Computed values

Q: What does r2SCAN+rVV10 give for Pb7SnTe8 in #225?
A: The volume is 34 Å³ per atom.

Task: estimate the r2SCAN+U result for SrCo2(AsO4)2 in #2.
Answer: volume 13 Å³ per atom
Experimentally, it has a volume of 12.70 Å³/atom (diffraction).

Q: What does r2SCAN give for K4IrO5 in #79?
A: The volume is 17 Å³ per atom.

Task: estimate the r2SCAN result for Ba3Si4P6 in #11.
Answer: volume 24 Å³ per atom
Experiment gives it a volume of 23.99 Å³/atom (diffraction).

Q: What does r2SCAN+rVV10 give for Cu2Ga2Te3S in C2?
A: The volume is 25 Å³ per atom.

Task: estimate the r2SCAN result for Bi5Pt2O12 in #12.
Answer: volume 15 Å³ per atom

Q: What does r2SCAN give for Pr3Mo2N6 in #71 (spin-paired calculation)?
A: The volume is 14 Å³ per atom.

Task: estimate the r2SCANh result for Sr7Mg16CdP16 in Cm.
Answer: volume 23 Å³ per atom